| Compound | Symmetry | System | Method | Remark | Result | experiment |
|---|---|---|---|---|---|---|
| IrNiSi4 | R-3m | - | PBEsol | without LO-TO splitting | maximum zone-center phonon frequency (no LO-TO splitting) 385 cm⁻¹ | - |
| LaAuO₂ | P2₁/m, No. 11 | - | PBEsol | - | calculated band gap 2.40 eV | - |
| half-Heusler ZnLiAs | F4̄3m, No. 216 | at p = 1.5 GPa | PBEsol | doubtful | ⟨ε_∞⟩ 12.19; directionally averaged long-wavelength refractive index 3.492 | - |
| IrKSe₂ | P3̄m1, No. 164 | - | GAM | - | elastic constant C13 25.61 GPa; elastic constant C33 74.78 GPa; elastic constant C44 23.30 GPa; Poisson's ratio (Hill) 0.253; longitudinal sound velocity v_l (polycrystalline) 3.728 km s⁻¹; transverse elastic wave velocity in the polycrystal 2.145 km s⁻¹ | - |
| Mo₂Ta₂CN₃ | Pmm2, No. 25 | - | r2SCAN | - | atomic volume 10.5 Å^3/atom | - |
| Ga₂ZnGeN₄ | Pm, No. 6 | - | r2SCAN | - | static dielectric constant ε_0 10.3 | - |
| full-Heusler AlFeCo₂ | - | under uniaxial strain of -1.5% in the [111] direction | optB88-vdW | - | density of states N(E) averaged over approximately E_F ± 0.2 eV 0.296 states/eV per atom; Fermi velocity averaged over the Fermi surface 5.767 10⁵ m/s; spin polarisation of the electronic states near the Fermi level 44.19 %; largest local magnetic moment (spin contribution) 2.684 μB; strain-induced change in total energy 2.784 meV per atom; uniaxial stress (+ tensile, − compressive) -5.268 GPa | CoFe0.5Al0.5 (Pm-3m): ordered moment = 2.68 μB (film, 10 nm, for Fe, 300 K, XMCD sum rules) |
| Zn₂GeTe₄ | I4̄2m, No. 121 | - | PBEsol | - | calculated band gap 0.35 eV | - |
| MoW₄Nb | C2/m, No. 12 | under uniaxial strain of -1.5% in the [010] direction | PBEsol | - | density of states N(E) averaged over approximately E_F ± 0.2 eV 0.409 states/eV per atom; strain-induced change in total energy 3.779 meV per atom; uniaxial stress (+ tensile, − compressive) -4.946 GPa | - |
| ordered AlP₀.₂₅As₀.₅Sb₀.₂₅ | Pmm2, No. 25 | - | PET-MAD-S 1.6 (machine-learned potential) | - | Debye temperature Θ_D from the average sound velocity 373.2 K | - |
| SnGe₃Si₈ | P3m1, No. 156 | - | LDA | doubtful: the gap is so narrow that the bands may be crossed or inverted | calculated E_g (direct) 0.534 eV | - |
| Mg₂SiO₄ | P3̄m1, No. 164 | +2.4% strain along the [11̄00] axis, no transverse cell relaxation | r2SCAN | - | ⟨d_NN⟩ 1.774 Å; d_min(O–first shell) 1.618 Å; longest O–neighbour distance in the first coordination sphere 1.657 Å | - |
| YHI2 | P63/mmc | - | SCAN+rVV10 | - | electron effective mass 0.76 m_e | - |
| Sb₂O₅ | Fdd2, No. 43 | -1% equibiaxial strain in (001) | PBEsol | - | lowest Γ-point phonon frequency excluding acoustic modes (imaginary reported as negative) 85.82 cm⁻¹; ⟨ε_∞⟩ 4.496; directionally averaged long-wavelength refractive index 2.120 | unstrained Sb2O5 (C2/c): refractive index = 2 (at 589 nm) |
| Nb₂MgO₆ | C2/m, No. 12 | - | DD-RSH-CAM | - | calculated band gap 6.90 eV | Nb2MgO6 (Pbcn): optical gap = 4.2 eV (single crystal, 15 K, optical absorption edge) |
| Ba3Sc4O9 | R-3 | - | evGW@r²SCAN | - | calculated band gap 5.57 eV | - |